r²SCAN predicts that TiTaN (space group P31m, no. 157) has an atomic volume of 12.7 A^3/atom.
r²SCAN predicts that Ti2MoN3 (space group P-62m) has an atomic volume of 9.7 A^3/atom.
r²SCAN predicts that RbPb₃O₆ (space group C2/m, no. 12) has a magnetic moment of 0.00 Bohr magnetons per atom.
GGA-PBE gives ZrCl₂ (space group Pnma, no. 62) a heat of formation of -1.68 eV per atom. In experiments on ZrCl2 (phase not stated), the formation enthalpy is -120 kcal/mol (single crystal, 298.15 K).
r²SCAN+rVV10 gives AgHgSbSe₃ (space group Cmc2₁, no. 36) a heat of formation of -0.16 eV per atom.
GGA-PBE predicts that Cu2SeS3 (space group R-3) has an atomic volume of 17.3 A^3/atom.
HSE06 predicts that Li₂Hf₃O₇ (space group P1̄, no. 2) has a heat of formation of -3.18 eV per atom.
r²SCAN gives BaMnCuAs₂ (space group P4₂/mmc, no. 131) a maximum on-site magnetic moment of 3.83 Bohr magnetons, a magnetization of 0.42 T, an abs((N_↑ − N_↓)/(N_↑ + N_↓)) at E_F of 100 % and an E(lowest non-FM order) − E(FM) of 63 meV per magnetic atom.
r²SCAN predicts that MgNiS₄ (space group P2₁/c, no. 14) has a heat of formation of -0.72 eV per atom.
r²SCAN+U predicts that NiTeO₄ (space group P2₁/c, no. 14) has a maximum on-site magnetic moment of 1.71 Bohr magnetons, a magnetization of 0.00 T and an E(lowest non-FM order) − E(FM) of -16 meV per magnetic atom.
r²SCAN gives Si (space group P2/m, no. 10) an atomic volume of 22.4 A^3/atom. In experiments on Si (Fd-3m), the volume is 20.02 Å³/atom (298 K, diffraction).
rev-vdW-DF2 predicts that Hf3Te2S4 (space group P-3m1) has a heat of formation of -1.34 eV per atom.
GGA-PBEsol predicts that Ca₂HgTeO₆ (space group P1̄, no. 2) has an atomic volume of 13.6 A^3/atom.
r²SCAN gives K₂PdC₄ (space group P3̄m1, no. 164) a theoretical density of 2.22 g/cm³, a decomposition energy ΔE_d (compound minus competing phases) of 238 meV per atom and a cohesive energy per atom of 5.00 eV per atom.
r²SCAN gives KW₂N₃ (space group R3m, no. 160) a theoretical density of 10.71 g/cm³, a decomposition energy ΔE_d (compound minus competing phases) of 28 meV per atom, a cohesive energy per atom of 5.73 eV per atom and a total DOS at the Fermi energy of 0.14 per eV per atom.
r²SCAN predicts that Ti₂WIn (space group Fm3̄m, no. 225) has a heat of formation of -0.11 eV per atom.